{"formula": "Ba2Se3Sr2Te", "sg": "I4/mmm", "case": "at a pressure of 2 GPa", "xc": "GGA-PBEsol", "cell volume per atom [Å^3/atom]": 33.0}
{"formula": "Cu2CdIn2Se5", "sg": "Cm", "case": "+0.8% biaxial strain in the (001) plane", "xc": "HSE", "theoretical minimum direct band gap [eV]": 0.627, "strain energy [meV per atom]": 0.679, "direction-averaged in-plane stress σip (positive for tension) [GPa]": 0.526}
{"formula": "Al5RhTa", "sg": "P4/mmm", "xc": "rSCAN", "cell volume per atom [Å^3/atom]": 16.0}
{"formula": "Pt5SSe8Te", "sg": "P3m1", "xc": "rev-vdW-DF2", "cell volume per atom [Å^3/atom]": 20.6}
{"formula": "chalcopyrite cadmium silicon diarsenide", "case": "uniaxial strain ∥ [001]: +2%, transverse dimensions constant", "xc": "PET-OMAD-S (machine-learned potential)", "strain energy [meV per atom]": 2.553, "stress along the uniaxial loading direction (positive for tension) [GPa]": 1.689}
{"formula": "O6Si2Sn", "sg": "C2", "case": "using the Si2GeO6 cell parameters", "xc": "GGA-PBEsol", "average nearest-neighbor distance ⟨dNN⟩ [angstrom]": 1.659, "average distance from the Sn site to its 4 nearest neighbors [angstrom]": 1.933}
{"formula": "MoO6Sr3", "sg": "C2/m", "case": "uniaxial strain ∥ [010]: -2.25%, transverse dimensions constant", "xc": "PET-MAD-S 1.6 (machine-learned potential)", "strain energy [meV per atom]": 4.202, "stress along the uniaxial loading direction (positive for tension) [GPa]": -4.087}
{"formula": "CCl3F3Si", "sg": "C2/m", "case": "+1.6% strain applied along the [100] axis", "measured": "unstrained CCl3F3Si (C2/m): volume = 21.24 Å³/atom (diffraction)", "xc": "rVV10", "cell volume per atom [Å^3/atom]": 20.3}
{"formula": "Sn2ZrS3Te3", "sg": "P3m1", "xc": "rev-vdW-DF2", "enthalpy of formation [eV atom⁻¹]": -0.60}
{"formula": "AlO5Zr2", "sg": "Cmcm", "xc": "HSE", "theoretical band-gap energy [eV]": 0.00}
{"formula": "B2F2O3Sr", "sg": "P31m", "xc": "EV93", "remark": "doubtful", "mh* (harmonic average over directions) [mₑ]": 2.030}
{"formula": "CsNa2Sb", "sg": "Fm-3m", "xc": "HSE", "theoretical minimum direct band gap [eV]": 1.333, "mh* (harmonic average over directions) [mₑ]": 0.252}
{"formula": "NiPtF6", "sg": "P312", "measured": "NiPtF6 (LiSbF6 type, R-3): saturation moment per atom = 0.136 μB (4.2 K, magnetization vs 1/H)", "xc": "HSE", "net magnetic moment μ [μB per atom]": 0.25}
{"formula": "FeNi2Te4", "sg": "C2/m", "xc": "GGA-PBEsol", "average distance from the Ni site to its 7 nearest neighbors [angstrom]": 2.613}
{"formula": "GeMoSi2Ti4", "sg": "Imm2", "case": "+2.4% (001) biaxial strain", "xc": "HISS", "cell volume per atom [Å^3/atom]": 15.1}
{"formula": "C4H5IN2O", "sg": "P-1", "case": "at a pressure of 4 GPa", "xc": "GLLB-SC", "mh* (harmonic average over directions) [mₑ]": 2.592}
{"formula": "CPbSi4", "sg": "P3m1", "xc": "rev-vdW-DF2", "enthalpy of formation [eV atom⁻¹]": 0.28}
{"formula": "carbonyl sulphide", "sg": "R3m", "case": "at a pressure of 2 GPa", "xc": "DD-r2SCANH", "theoretical band-gap energy [eV]": 7.63}
{"formula": "Ta2GaGe", "sg": "P63/mmc", "xc": "optB88-vdW", "density of states N(E) averaged over approximately EF ± 0.2 eV [states/eV per atom]": 0.600}
{"formula": "Pb3Sn2HgTe6", "sg": "C2/m", "xc": "GGA-PBEsol", "incompressibility [GPa]": 46}
{"formula": "HgPbTe2", "sg": "Amm2", "case": "at a pressure of 4 GPa", "xc": "r2SCAN+rVV10", "density of states N(E) averaged over approximately EF ± 0.2 eV [states/eV per atom]": 0.395, "mean Fermi speed [10⁵ m/s]": 5.007}
{"formula": "dimagnesium iron hexahydride", "sg": "Fm-3m", "xc": "HSE", "theoretical band-gap energy [eV]": 4.27}
{"formula": "YCo3", "sg": "R-3m", "measured": "ordered moment = 0.55 μB (single crystal, for Co, polarised neutron diffraction)", "xc": "GGA-PBEsol", "density of states N(E) averaged over approximately EF ± 0.4 eV [states/eV per atom]": 1.351, "spin polarization near EF [%]": -54.48, "maximum site-projected spin moment [Bohr magnetons]": 1.394}
{"formula": "Ba2O5Y2", "sg": "C2/m", "xc": "r²SCAN", "enthalpy of formation [eV atom⁻¹]": -3.41}
{"formula": "CuV3O8", "sg": "C2/m", "case": "+0.5% biaxial strain in the (010) plane", "xc": "r²SCAN", "remark": "doubtful: the result may have an error that comes from the set-up or the analysis", "net magnetic moment μ [μB per atom]": 0.00}
{"formula": "Ti4AlSiC2", "sg": "P-6m2", "xc": "GGA-PBEsol", "density of states N(E) averaged over approximately EF ± 0.2 eV [states/eV per atom]": 0.384}
{"formula": "CoPd2PtTe6", "sg": "R-3", "case": "at 0.5 GPa", "xc": "SOGGA", "theoretical band-gap energy [eV]": 0.00}
{"formula": "Mo3Nb4Ru2", "sg": "P-3m1", "xc": "PET-OMat-S (machine-learned potential)", "incompressibility [GPa]": 225}
{"formula": "ordered CdS0.75Se0.25", "sg": "Pm", "xc": "HSE", "energy difference ΔE with respect to the Pmn21 ordered configuration [meV per atom]": 2.047}
{"formula": "BPd3Sc", "sg": "Pm-3m", "case": "using the LaPd3B cell parameters", "xc": "HISS", "incompressibility [GPa]": 81}
{"formula": "Pb2SSnTe2", "sg": "C2/m", "case": "atomic ordering with C2/m symmetry", "xc": "HSE", "enthalpy of formation [eV atom⁻¹]": -0.39}
{"formula": "Be2STe3Zn2", "sg": "Pmm2", "case": "at a pressure of 1 GPa", "xc": "TASK", "strong-absorption onset (α = 10 μm⁻¹) [eV]": 3.960, "reflectivity at 589 nm [%]": 19.12, "n at 589 nm": 2.554, "extinction coefficient k at 589 nm": 0.000, "n at 193 nm": 2.851, "extinction coefficient k at 193 nm": 2.544}